Computed values

## Sn3N4 (tin nitride) (space group P6_3)
PET-OMAD-S (machine-learned potential) results
atomic volume: 17 Å³ per atom

## HfNbSi4Ti2 (space group Pmmm), at 2 GPa
r2SCAN results
atomic volume: 15 Å³ per atom

## AlB2-type titanium diboride (space group P6/mmm)
PW91 results
atomic volume: 9 Å³ per atom
measured: volume = 8.59 Å³/atom (diffraction)

## ordered Ge0.25Si0.75 (space group Pmn2_1)
GFN1-xTB (tight binding) results
atomic volume: 23 Å³ per atom

## MgO3Zn2 (space group Imm2)
PBEsol results
atomic volume: 12 Å³ per atom

## BiGeSbSe4 (space group R3m)
LDA results
atomic volume: 25 Å³ per atom

## SSeSnZn (space group P3m1)
PBEsol results
atomic volume: 25 Å³ per atom

## andalusite (Al2O5Si)
PET-OMat-S (machine-learned potential) results
atomic volume: 11 Å³ per atom
measured: volume = 10.69 Å³/atom (diffraction)

## Cr6BPb5C (space group Amm2)
PBE results
atomic volume: 18 Å³ per atom

## SrZrO3 (strontium zirconate) (space group Amm2)
PBE results
atomic volume: 15 Å³ per atom
measured: SrZrO3 (Pnma): volume = 13.79 Å³/atom (diffraction)

## ordered Hf0.5Zr0.5SiO4 (space group Pmmm)
PBE results
atomic volume: 11 Å³ per atom

## HfSi (hafnium monosilicide) (space group P6_3/mmc)
LDA results
atomic volume: 19 Å³ per atom
measured: HfSi (Pnma): volume = 16.97 Å³/atom (diffraction)